Experimentally, unstrained BNbRu (Pmma) has a band gap of 0 eV (a metal, no gap). Calculations on BNbRu in P-62m, no. 189 (in the NbFeB lattice) with DFT-PBEsol yield a computed band-gap energy of 0.00 eV. With DFT-PBE, we obtain for GeO4Ti in Cmmm, no. 65 (+2% equibiaxial strain in (100), other strain components zero) a strain-induced change in total energy of 13.23 meV per atom and an average of the two in-plane principal stresses (tension taken as positive) of 10.28 GPa. With PET-OMat-S (machine-learned potential), we obtain for Au3Pd3Sn2 in Pmm2, no. 25 (biaxial ε∥ = -0.8%, (001) plane) a volume per atom of 17.8 A^3/atom. Calculations on TlCd in Pmma (on the lattice of MgCd) with WC yield an electronic DOS in a window of about ±0.4 eV centered on the Fermi energy of 0.348 states/eV per atom.